Calculated properties

crystal, symmetry, method, mean atomic volume [A^3/atom], experiment
SbBN2, "P-3m1, trigonal", DFT (LDA), 13.3, -
α-ZrNCl, Pmmn, CHGNet 0.3.0+D3(BJ) (machine-learned potential), 19.8, ZrNCl (R-3m): volume 17.29 Å³/atom (diffraction)